Computed values

We ran DFT-PBEsol on N2 Nb1 Zr1 [P-6m2] and found that its density is 7.970 g/cm³, its mean distance to the nearest neighbour is 2.215 Å, its lattice constant a is 3.042 Å, its lattice constant c is 5.516 Å and its mean distance from the Nb site to its 6 nearest neighbours is 2.197 Å. We ran DFT-HSE06 on B3N2As [I-4m2] (-1.6% biaxial strain in the (001) plane) and found that its calculated band gap is 1.20 eV. We ran DFT-PBEsol on 2H-AgInO2 [P63/mmc] (remark: without LO-TO splitting) and found that its highest zone-center phonon is 640 cm-1. When AgInO2 (3-layer polytype, R-3m) is measured, the highest zone-centre phonon is 614 cm⁻¹ (powder, Raman). When Ge1 Pd1 Ru1 [F-43m] is calculated with DFT-r2SCAN, the bulk modulus is 188 GPa. We ran DFT-PBEsol on Ca1 Ga1 H1 Si1 [P3m1] (ε_biax = -3% in the (0001) plane) and found that its lowest optical phonon at the zone centre (negative if imaginary) is 169.9 cm⁻¹. We ran DFT-PBE on zinc blende ZnS [F-43m] and found that its volume is 20.2 Å³/atom. Experiment gives it a volume of 20.51 Å³/atom (diffraction). We ran DFT (LDA) on antifluorite Li2S [Fm-3m] and found that its shear modulus (Hill average) is 36.34 GPa, its Young's modulus (Hill average) is 86.37 GPa, its elastic constant C11 is 92.39 GPa, its elastic constant C12 is 23.08 GPa, its elastic constant C44 is 37.51 GPa and its Poisson's ratio (Hill average) is 0.188. When F1 Li1 is calculated with PET-MAD-S 1.6+D3(BJ) (machine-learned potential), the volume is 7.8 Å³/atom. Experimentally, it has a volume of 8.17 Å³/atom (diffraction). We ran PW91 on wurtzite MgTe [P63mc] and found that its volume is 34.3 Å³/atom. Measurements on it find a volume of 32.42 Å³/atom (diffraction). When hexagonal Na3Sb [P63/mmc] is calculated with HSE06@PBE, the calculated smallest direct gap is 1.043 eV. When it is measured, the band gap is 1.1 eV (hexagonal, Na3As type, n-type). We ran DFT-PBEsol on Sr2NH [R-3m] (-1.2% uniaxial strain along [11-20]) and found that its longitudinal speed of sound in a polycrystal is 4.603 km/s, its transverse speed of sound in a polycrystal is 2.766 km/s and its elastic Debye temperature is 341.1 K. We ran DFT-PBEsol on Ir3 Ni1 [P-6m2] and found that its density of states within about 0.2 eV of the Fermi level is 1.378 states/eV per atom, its mean Fermi velocity is 3.400 10⁵ m/s, its shear modulus (Hill average) is 135.3 GPa, its Young's modulus (Hill average) is 358.8 GPa, its elastic constant C11 is 586.8 GPa and its elastic constant C12 is 229.2 GPa. When rock salt YSe [Fm-3m] is calculated with PET-MAD-S 1.6 (machine-learned potential), the volume is 23.9 Å³/atom. Experimentally, YSe (Fm-3m) has a volume of 23.76 Å³/atom (diffraction). We ran DFT-PBEsol on ringwoodite (Mg2SiO4) (uniaxial strain ε = +1.6% along [001]) and found that its density is 3.519 g/cm³, its mean distance to the nearest neighbour is 1.785 Å, its shortest distance from Si to its first shell of neighbours is 1.676 Å, its longest distance from Si to its first shell of neighbours is 1.676 Å and its mean transverse strain is -0.393 %. Experimentally, unstrained Mg2SiO4 (ringwoodite (γ), Fd-3m) has a density of 3.559 g/cm³ (single crystal). We ran DFT-PBE on Al1 Mo1 Ni1 W1 [F-43m] and found that its volume is 14.5 Å³/atom. We ran DFT-PBEsol on Heusler LiPd2Ge [Fm-3m] and found that its density of states within about 0.2 eV of the Fermi level is 0.443 states/eV per atom, its mean Fermi velocity is 7.182 10⁵ m/s, its Drude plasma energy (mean over directions) is 7.034 eV and its resistivity times mean free path, ρλ (mean over directions) is 7.787 10⁻¹⁶ Ω m². When L12 ScAl3 is calculated with PET-OMAD-S (machine-learned potential) (remark: without LO-TO splitting), the highest zone-center phonon is 326 cm-1. When B1 Ge1 Li1 O4 [I-4] is calculated with PET-OMat-S (machine-learned potential), the volume is 10.4 Å³/atom. In the lab, it shows a volume of 9.99 Å³/atom (diffraction). When LuRu2Sn [Fm-3m] is calculated with DFT-PBEsol, the density of states within about 0.2 eV of the Fermi level is 1.149 states/eV per atom, the mean Fermi velocity is 2.704 10⁵ m/s, the shear modulus (Hill average) is 75.47 GPa, the Young's modulus (Hill average) is 198.1 GPa, the elastic constant C11 is 264.5 GPa and the elastic constant C12 is 131.3 GPa. When cubic BN (-3% strain along the [110] axis, no transverse cell relaxation) is calculated with PBE+D3(BJ), the calculated smallest direct gap is 8.398 eV. Experimentally, BN (hexagonal (layered), P63/mmc) has a smallest direct gap of 6.42 eV (film, 300 K, photocurrent excitation spectroscopy). We ran GFN1-xTB (tight binding) on N4 Nb1 Ti3 [Pm-3m] and found that its lowest optical phonon at the zone centre (negative if imaginary) is 151.9 cm⁻¹. When HfB [Fm-3m] (on the lattice of HfC) is calculated with DFT-PBEsol, the density of states within about 0.2 eV of the Fermi level is 0.479 states/eV per atom and the mean Fermi velocity is 7.394 10⁵ m/s. When AlB2-type ScB2 [P6/mmm] is calculated with PET-OMAD-S (machine-learned potential), the volume is 9.8 Å³/atom. Measurements on it find a volume of 10.08 Å³/atom (diffraction). We ran AM05 on A15 V3Si [Pm-3n] and found that its calculated band gap is 0.00 eV. When it is measured, the band gap is 0 eV (a metal, no gap). We ran DFT-PBE on Hf2 N4 Ti1 Zr1 [I-4m2] and found that its density of states within about 0.2 eV of the Fermi level is 0.356 states/eV per atom. When zinc-blende ZnSe [F-43m] (at 3 GPa) is calculated with DFT-PBE, the bulk modulus is 71 GPa. When ZnSe (F-43m) at ambient pressure is measured, the bulk modulus is 61.8 GPa. We ran DFT-r2SCAN on fcc Ti and found that its resistivity at 300 K is 39.7 μΩ cm. Experiment gives Ti (P63/mmc) a resistivity of 42 μΩ cm (bulk). We ran PW91 on Mg2 Sb1 [Fm-3m] and found that its density of states within about 0.2 eV of the Fermi level is 0.666 states/eV per atom and its mean Fermi velocity is 7.644 10⁵ m/s. When Cu2 Ta1 Ti1 [Pmmm] is calculated with PET-OMat-S (machine-learned potential), the volume is 14.7 Å³/atom. When ZrV [Pm-3m] is calculated with SevenNet-0 (machine-learned potential), the energy of mixing from V and Zr in the Im-3m structure is 274.4 meV/atom. When C2 Ti1 V1 [P4/mmm] is calculated with DFT-r2SCAN, the bulk modulus is 290 GPa. When hawleyite (CdS) is calculated with DFT-PBEsol, the formation energy is -0.62 eV/atom. Measurements on it find a formation enthalpy of -0.7651 eV/atom (powder, 298 K, oxide melt drop solution calorimetry).